Simulation summary

rock-salt ScSe [Fm-3m]
functional: GGA-PBEsol
average volume per atom: 20 Å³/atom
measured: volume = 20.09 Å³/atom (diffraction)

Rb2InGe4As7 [Cm, #8], no spin
functional: r2SCAN+rVV10
average volume per atom: 28 Å³/atom

C14 MgCo2 [P63/mmc, #194]
functional: r²SCAN
average volume per atom: 13 Å³/atom

ordered CuBSe1.5S0.5 [C2, #5]
functional: r²SCAN
average volume per atom: 16 Å³/atom

GdAuTe2 [C2/m, #12]
functional: r²SCAN
average volume per atom: 32 Å³/atom

La4Pd3Te [P63/mmc, #194]
functional: r2SCAN+rVV10
average volume per atom: 29 Å³/atom

Pb4As3 [R-3m]
functional: rev-vdW-DF2
average volume per atom: 29 Å³/atom

Ba4In2Te2Se5 [P4/mbm, #127]
functional: r²SCAN
average volume per atom: 33 Å³/atom

ordered In0.125Ga0.875As [F-43m, #216]
functional: r²SCAN
average volume per atom: 23 Å³/atom

InGa2P3 [Cc, #9]
functional: r2SCAN+rVV10
average volume per atom: 22 Å³/atom

LiY6Ni2 [Immm]
functional: GGA-PBEsol
average volume per atom: 24 Å³/atom

LiCa2Al3 [R-3m, #166]
functional: r²SCAN
average volume per atom: 22 Å³/atom